Q: What does rev-vdW-DF2 give for the tungsten molybdenum telluride WMoTe4 [P-3m1]?
A: The lattice constant a is 3.535 Å, the lattice constant c is 28.18 Å, the density is 8.607 g/cm³, the mean distance to the nearest neighbour is 2.734 Å, the shortest distance from W to its first shell of neighbours is 2.737 Å and the longest distance from W to its first shell of neighbours is 2.737 Å.

Q: What does CHGNet 0.3.0 (machine-learned potential) give for copper(II) oxide (CuO) [P42/mmc] (under biaxial strain of -1.5% in the (001) plane)?
A: The energy relative to the unstrained cell is 2.468 meV/atom and the mean in-plane stress, positive in tension is -2.266 GPa.

Task: estimate the DFT (PBE) result for Sc2ZrN2S2 [P-6m2] (lattice fixed to that of In2ZrN2S2).
Answer: lowest optical phonon at the zone centre (negative if imaginary) -181.5 cm⁻¹

Task: estimate the rev-vdW-DF2 result for BiSbSeTe2 [Cm].
Answer: volume 33.1 Å³ per atom

Task: estimate the DFT-LDA result for the cadmium zinc sulfide CdZnS2 [R3m] (lattice fixed to that of CdZnSe2).
Answer: lowest optical phonon at the zone centre (negative if imaginary) 61.85 cm⁻¹

Task: estimate the PET-OMat-S (machine-learned potential) result for a free-standing 2D crystal of In2Ga2SSe3 (under an in-plane biaxial strain of +1.2%).
Answer: energy relative to the unstrained cell 2.204 meV/atom and mean in-plane stress, positive in tension 0.861 N/m

Task: estimate the PBE+D3(BJ) result for MgSnO2 [P4mm] (at 2 GPa).
Answer: hole mass (harmonic mean over directions) 0.844 m_e

Task: estimate the DFT (PBE) result for beta-trilithium phosphate [Pmn21] (+0.8% [001] uniaxial strain).
Answer: hole mass (harmonic mean over directions) 3.345 m_e, energy relative to the unstrained cell 0.151 meV/atom and uniaxial stress, positive in tension 0.969 GPa

Task: estimate the EAM (force field) result for W3Mo intermetallic [R-3m] (under biaxial strain of +3.6% in the (11-20) plane).
Answer: volume 16.5 Å³ per atom

Task: estimate the DFT-LDA result for rhenium hexachloride (ReCl6) [R-3].
Answer: density of states within about 0.2 eV of the Fermi level 0.742 states/eV per atom and largest spin moment on one atom 0.000 μB

Q: What does vdW-DF-C09 give for the lead zinc sulfide PbZnS2 [P-6m2] (remark: doubtful: the gap is so narrow that the bands may be inverted)?
A: The electron effective mass is 0.20 electron masses.

Q: What does DFT (PBE) give for HfSiO4 [F-43m] (-1% biaxial strain in the (001) plane)?
A: The energy relative to the unstrained cell is 1.142 meV/atom and the mean in-plane stress, positive in tension is -0.753 GPa.

Task: estimate the PBE0@PBE result for the gallium aluminum arsenide GaAlAs2 [Cm] (+2% (001) biaxial strain, out-of-plane dimension fixed).
Answer: calculated smallest direct gap 1.939 eV

Q: What does DFT (PBE) give for the lead germanide PbGe [F-43m]?
A: The volume is 33.7 Å³ per atom.

Task: estimate the DFT (PBE) result for Ba3WS6 [Fm-3m] (at 1.5 GPa).
Answer: volume 29.0 Å³ per atom

Task: estimate the DFT-LDA result for GaAsP2Se6 [P21] (under biaxial strain of +2% in the (100) plane).
Answer: calculated smallest direct gap 0.593 eV

Q: What does DFT-LDA give for CoCuIn [P3m1] (-0.5% biaxial strain in the (0001) plane)?
A: The strain normal to the (0001) plane is 0.352 %.

Task: estimate the r2SCAN+rVV10 result for OICl [R-3].
Answer: electron effective mass 0.67 electron masses

Task: estimate the MACE-MPA-0 (machine-learned potential) result for CuZnSn2O6 [R3].
Answer: shear modulus (Hill average) 48.10 GPa, Young's modulus (Hill average) 131.9 GPa, elastic constant C11 259.2 GPa, elastic constant C12 153.3 GPa, elastic constant C13 120.5 GPa and elastic constant C33 232.7 GPa

Q: What does WC give for trigonal yttrium oxyfluoride (C2/m starting geometry) (remark: doubtful: it includes the strain energy of another functional's geometry)?
A: The energy relative to the P4/nmm structure is -13.33 meV/atom.

Task: estimate the DFT (PBE) result for niobium disilicide (NbSi2) [Fm-3m].
Answer: energy relative to the P6422 structure 911.3 meV/atom

Q: What does Stillinger-Weber (force field) give for the cadmium mercury sulfide CdHg2S3 [P3m1]?
A: The volume is 25.0 Å³ per atom.

Q: What does rSCAN give for InBSb2 [R3m]?
A: The density of states within about 0.2 eV of the Fermi level is 0.137 states/eV per atom.

Task: estimate the DFT (PBE) result for the yttrium scandium aluminum nitride YScAlN3 [C2/m] (+1.2% [001] uniaxial strain).
Answer: volume 11.7 Å³ per atom

Q: What does GFN1-xTB (tight binding) give for SnGe3 [P-6m2] (-2% biaxial strain in the (0001) plane)?
A: The volume is 25.8 Å³ per atom.

Q: What does DFT (PBE) give for AlInGa2O6 [R3]?
A: The calculated band gap is 2.41 eV.

Task: estimate the DFT (PBE) result for strontium dicarbide-I (uniaxial [001] strain of +3%, laterally clamped).
Answer: mean distance to the nearest neighbour 1.801 Å, shortest distance from C to its first shell of neighbours 1.265 Å and longest distance from C to its first shell of neighbours 1.265 Å

Task: estimate the GFN1-xTB (tight binding) result for SiGe [I-4m2] (remark: without LO-TO splitting).
Answer: highest zone-center phonon 433 cm⁻¹
In experiments on Si0.5Ge0.5 (diamond-type random alloy, Fd-3m), the highest zone-centre phonon is 490 cm⁻¹ (film, 300 K, Raman scattering).

Task: estimate the DFT (PBE) result for RuNi [R-3m] (+1.6% biaxial strain in the (0001) plane, other dimensions held).
Answer: calculated band gap 0.00 eV

Q: What does DFT (PBE) give for In3Ga3P2As4 [Cm] (remark: doubtful: it includes the strain energy of another functional's geometry)?
A: The formation energy is -0.27 eV per atom.

Task: estimate the DFT-LDA result for Fe4Ni intermetallic [Fmmm] (-1.5% (001) biaxial strain, out-of-plane dimension fixed).
Answer: density of states within about 0.2 eV of the Fermi level 1.129 states/eV per atom, spin polarisation near the Fermi level 9.64 %, largest spin moment on one atom 1.957 μB, energy relative to the unstrained cell 9.026 meV/atom and mean in-plane stress, positive in tension -9.485 GPa

Q: What does PBE+D3(BJ) give for Mo4SSe4Te3 [P3m1]?
A: The shear modulus (Hill average) is 40.25 GPa, the Young's modulus (Hill average) is 96.46 GPa, the elastic constant C11 is 169.8 GPa, the elastic constant C12 is 36.20 GPa, the elastic constant C13 is 14.13 GPa and the elastic constant C33 is 66.60 GPa.